DFT results

Calculations on NbSn$_2$S$_6$ [P-31m, trigonal] with vdW-DF yield a DOS within ~0.2 eV of E$_F$ of 0.281 states/eV per atom.
With MACE-MPA-0 (machine-learned potential), we obtain for K$_3$MoS$_4$ [I-43m, cubic] a volume of 29.9 A^3/atom.
Calculations on CO$_2$ [P4$_2$/mnm, tetragonal] with CHGNet 0.3.0+D3(BJ) (machine-learned potential) (remark: without LO-TO splitting) yield a highest optical phonon frequency at Γ of 2272 1/cm. In the lab, CO2 (alpha-CO2 (cubic), Pa-3) shows a highest zone-centre phonon of 2344 cm⁻¹ (film, 65 K, infrared transmission spectroscopy).
Calculations on HfSnS$_4$ [C2/m, monoclinic] with sX-LDA yield a calculated E$_{gap}$ of 0.65 eV.
Calculations on PbGe$_4$S$_2$Te$_3$ [Cm, monoclinic] with SevenNet-l3i5 (machine-learned potential) yield an E$_f$ of -0.19 eV atom⁻¹.
Calculations on C10H12P2O4 [P-1] with r2SCAN+D3(BJ) yield a D$_{calc}$ of 1.464 g/cm³, an average nearest-neighbor distance of 1.214 Å, a unit-cell parameter a of 5.494 Å, a lattice parameter b of 6.262 Å, a c of 8.853 Å and an average P-site bond length (2 nearest neighbors) of 1.413 Å.
Calculations on PbPtO3 [Cmcm] with DFT-LDA yield a calculated minimum direct band gap of 0.506 eV.
With RPA@r2SCAN, we obtain for NiCuF$_6$ [R-3, rhombohedral] an E$_f$ of -1.50 eV atom⁻¹.
Calculations on Sc$_2$Au$_2$Cd$_3$ [R-3m, rhombohedral] (-1.2% biaxial strain in the (0001) plane) with r2SCAN meta-GGA yield a perpendicular strain ε$_⊥$ along the (0001) normal of 0.909 %.
Calculations on inverse Heusler Fe$_2$CoGe (-1% uniaxial strain along [001]) with rMS-RPBEl yield a DOS within ~0.2 eV of E$_F$ of 0.416 states/eV per atom, an average band velocity magnitude at E$_F$ of 4.121 10⁵ m/s, a spin polarization P close to the Fermi level of 39.47 % and a largest local spin magnetic moment μ$_{spin}$ of 2.702 μ_B.
Calculations on Sr$_2$RhFeGe$_2$ [P-4m2, tetragonal] with SevenNet-0 (machine-learned potential) yield an E$_f$ of -0.54 eV atom⁻¹.
With TPSS, we obtain for Zr$_3$Rh$_2$PdAl$_3$ [P-62m, hexagonal] (remark: doubtful: it includes the strain energy of another functional's geometry) an E$_f$ of -0.82 eV atom⁻¹.
Calculations on CaTiPb$_2$O$_6$ [F-43m, cubic] with BEEF-vdW yield an electron band mass of 0.37 m_0.
With HSE06+D3, we obtain for B$_2$S$_2$O$_9$ [C2, monoclinic] (+0.5% biaxial strain in the (001) plane) a volume of 10.9 A^3/atom.
Calculations on NiNO$_2$F$_6$ [Cmmm, orthorhombic] (on the lattice of PtNO2F6) with rev-vdW-DF2 (remark: doubtful: the average over energy may be far from the value at the Fermi level itself, and can even change the other way) yield a DOS within ~0.2 eV of E$_F$ of 0.976 states/eV per atom.
Calculations on TaFe$_4$Hg [F-43m, cubic] with DFT (PBEsol) yield a volume of 12.9 A^3/atom.
With r2SCAN meta-GGA, we obtain for ordered HgS$_{0.25}$Se$_{0.5}$Te$_{0.25}$ [R3m, rhombohedral] (+1.5% biaxial strain in the (10-10) plane, other dimensions held) an average nearest-neighbor distance of 2.682 Å, a minimum first-shell coordination distance d$_{min}$ of Te of 2.813 Å and a longest Te–neighbour distance in the first coordination sphere of 2.866 Å.
Calculations on H$_2$Ca$_2$O$_3$ [P-3m1, trigonal] with rev-vdW-DF2 yield a D$_{calc}$ of 2.580 g/cm³, an average nearest-neighbor distance of 1.572 Å, a unit-cell parameter a of 3.484 Å, a c of 7.968 Å and an average Ca-site bond length (6 nearest neighbors) of 2.387 Å.
With r2SCAN meta-GGA, we obtain for YSc$_3$O$_6$ [R-3, rhombohedral] a Voigt–Reuss–Hill shear modulus of 80.02 GPa, an E$_{Hill}$ of 202.8 GPa, an elastic constant C$_{11}$ of 316.5 GPa, an elastic constant C$_{12}$ of 121.2 GPa and an elastic constant C$_{13}$ of 69.17 GPa.
Calculations on CrHfF$_6$ [I4/mmm, tetragonal] (spins alternating (110) planes) with SCAN+rVV10 yield a total magnetic moment per atom of 0.00 μ_B/atom.
Calculations on HfSiO$_4$ [I4$_1$/amd, tetragonal] (+1% uniaxial strain along [001]) with GAM yield a hole effective mass (harmonic mean over directions) of 2.368 m_0, a strain energy per atom of 1.077 meV atom⁻¹ and a σ (uniaxial, tension positive) of 3.442 GPa.
Calculations on VFeCoGa [F-43m, cubic] with DFT-LDA yield an average band velocity magnitude at E$_F$ of 1.423 10⁵ m/s.
With HSE06 hybrid DFT, we obtain for Ti$_2$VRuN$_4$ [P-6m2, hexagonal] a calculated E$_{gap}$ of 0.00 eV.
With r2SCAN meta-GGA, we obtain for Y$_2$CoNi$_4$Si$_3$ [P-4m2, tetragonal] a volume of 14.7 A^3/atom.
Calculations on MgSc$_2$ZrO [P4/mmm, tetragonal] with MACE-MPA-0 (machine-learned potential) yield an E$_f$ of -1.22 eV atom⁻¹.
Calculations on NbOI$_2$ [C2/m, monoclinic] with r2SCAN+D3(BJ) (remark: doubtful) yield an electron band mass of 0.54 m_0.
Calculations on CuCdAlSe3 [Cm] with SOGGA11-X yield a calculated minimum direct band gap of 3.281 eV.
With PET-MAD-S 1.6 (machine-learned potential), we obtain for AgYPo2 [R-3m] an E$_f$ of -0.71 eV atom⁻¹.
With HSE06+D3, we obtain for SeO$_2$Cl$_2$ [Fdd2, orthorhombic] (at 4 GPa) (remark: doubtful) a hole effective mass (harmonic mean over directions) of 2.748 m_0.
With r2SCAN meta-GGA, we obtain for VNi$_6$Si [P4/mmm, tetragonal] (+1.6% uniaxial strain along [100], other dimensions held) an average nearest-neighbor distance of 2.464 Å, a minimum first-shell coordination distance d$_{min}$ of Si of 2.459 Å and a longest Si–neighbour distance in the first coordination sphere of 2.495 Å.
Calculations on LiCuZnHfS4 [P222] with TPSS yield a hole effective mass (harmonic mean over directions) of 1.434 m_0.
Calculations on Hf$_4$NbN$_4$ [I4/m, tetragonal] (at 5 GPa) with PET-OMAD-S (machine-learned potential) yield a volume of 12.1 A^3/atom.